Computed values

intermetallic Hf₄Mn (#87)
functional: GGA-PBEsol
mean atomic volume: 19.0 A^3/atom

Ga5NAs3Sb (R3m)
functional: PET-OMat-S (machine-learned potential)
Voigt–Reuss–Hill shear modulus: 17.27 GPa
Young's modulus (Voigt–Reuss–Hill average): 47.17 GPa
second-order elastic constant C11: 72.91 GPa
second-order elastic constant C12: 60.02 GPa
second-order elastic constant C13: 34.28 GPa
second-order elastic constant C33: 128.3 GPa

intermetallic Mg₃Pd₄Ga₂ (#164), -2.4% biaxial strain parallel to (0001)
functional: r²SCAN+SOC
remark: doubtful
strain energy per atom: 13.92 meV atom⁻¹

Nb2CoCu (I4/mmm), +1.5% uniaxial strain along [110]
functional: GGA-PBEsol
mean atomic volume: 14.2 A^3/atom

Cs4CdSc2Cl12 (R-3m)
functional: HSE
unit-cell parameter a: 7.409 Å
c-axis length: 36.95 Å
density ρ: 3.288 g/cm3
average distance from each atom to its closest neighbor: 2.747 Å
shortest Cs–neighbor distance in the first coordination shell: 3.561 Å
distance from Cs to its farthest first-shell neighbor: 3.974 Å

Sc2ZnSb4 (P-4m2), +0.8% biaxial strain in the (001) plane
functional: GGA-PBEsol
calculated band gap: 0.00 eV

HfNb₃O₈ (hafnium niobium oxide) (#166), +2% biaxial strain parallel to (0001)
functional: rSCAN
electronic DOS in a window of about ±0.4 eV centered on the Fermi energy: 0.624 states/eV per atom

intermetallic NaSrHgBi (#216)
functional: HSE03
me*: 0.17 m₀

CuAgSiSSe2 (P21)
functional: GGA-PBEsol
onset energy of strong light absorption (abs. coeff. 10/μm): 1.731 eV
reflectivity at 589 nm: 33.01 %
optical constant n at 589 nm: 3.427
absorption index k at 589 nm: 0.931
optical constant n at 193 nm: 2.059
absorption index k at 193 nm: 1.736

AgTaO₃ (silver tantalum oxide) (#221), constrained to the KTaO₃ lattice
functional: DD-r²SCANH
calculated direct band gap: 3.805 eV

ZnPbSi4N2 (P-6m2)
functional: r²SCAN+rVV10
heat of formation: 0.17 eV atom⁻¹

Cl (Cmce)
functional: PBEsol+D3(BJ)
calculated direct band gap: 2.107 eV

Zn₂SSe (#8)
functional: GGA-PBEsol
εs: 9.5

intermetallic MnFe₃In₄ (#123)
functional: GGA-PBEsol
remark: without LO-TO splitting
top zone-centre optical mode: 226 1/cm

W₂GaC (tungsten gallium carbide) (#194)
functional: SCAN
calculated band gap: 0.00 eV

L10 FePd
functional: EAM (force field)
remark: without LO-TO splitting
top zone-centre optical mode: 243 1/cm

intermetallic Ag₁₂In₃Au (#229)
functional: GGA-PBEsol
mean atomic volume: 17.4 A^3/atom

TiSe₂ (titanium selenide) (#60), constrained to the PbSe₂ lattice
functional: HSE
calculated direct band gap: 1.287 eV
median ħω of optical transitions: 3.017 eV
experimental value: TiSe2 (P-3c1): band gap = 0.09 eV (film, 3 layers, 10 K, ARPES)

C₁₈H₁₂ (#15)
functional: HSE06+D3
calculated direct band gap: 3.295 eV
experimental value: optical gap = 3.3 eV (20 K, transmission EELS)

CdTa₂O₆ (cadmium tantalum oxide) (#12)
functional: vdW-DF-C09
hole effective mass mh* harmonically averaged over directions: 1.125 m₀

half-Heusler TiPdGe
functional: r²SCAN
mean atomic volume: 17.3 A^3/atom
experimental value: TiPdGe (P-62m): volume = 15.52 Å³/atom (293 K, diffraction)

Pb₄SSe₂Te (#160)
functional: PBE0
calculated direct band gap: 1.476 eV

A15 V3Si (Pm-3n), +1% uniaxial strain along [110]
functional: rSCAN
electronic DOS in a window of about ±0.2 eV centered on the Fermi energy: 1.418 states/eV per atom

Cu₂ZnSnSe₂Te₂ (#5), +0.75% uniaxial deformation along [001]
functional: r²SCAN
remark: doubtful: the gap is so narrow that the bands may be crossed or inverted
calculated band gap: 0.07 eV